DFT results

Ti2CO (space group R-3m), N substituting for C, 1 in 7 | PBE (remark: doubtful: it includes the strain energy of another functional's geometry) | substitution energy E_sub -1.73 eV
scheelite-type ReAgO₄ (001) surface, 11.6 Å film | PBE | ionization potential (IP) 7.43 eV
PtSnS₂Se₂, freestanding sheet | LDA | EA 4.94 eV
rutile MnF2 (space group P42/mnm), Fe substituting for Mn, 1 in 8 | r2SCAN+rVV10 (remark: doubtful: it includes the strain energy of another functional's geometry) | substitution energy E_sub 1.66 eV
Co3Sn2S2 (space group R-3m) | PBEsol | crystallographic density D_x 7.574 g/cc | mean nearest-neighbor separation 2.282 Å | unit cell dimension a 5.291 Å | c-axis lattice parameter 12.98 Å | mean nearest-neighbour (NN) distance of cobalt for a coordination number of 2 2.136 Å; vs experiment: density 7.29 g/cm³ (rhombohedral, 123 K, calculated from X-ray cell), a = 5.37, c = 13.193 Å (295 K, powder neutron diffraction)
Hg₂MgTe₃ (space group No. 119) | PBEsol | ΔE_f -0.38 eV per atom
Mo₄SSe₇ (space group No. 6) | PBE+D3(BJ) | unit cell dimension a 5.643 Å | lattice constant b 3.259 Å | c-axis lattice parameter 12.65 Å
AlAg₂SrSb (space group No. 107) | PET-OMat-S (machine-learned potential) | frequency of the lowest Γ-point optical mode (negative values denote imaginary frequencies) 58.04 cm^-1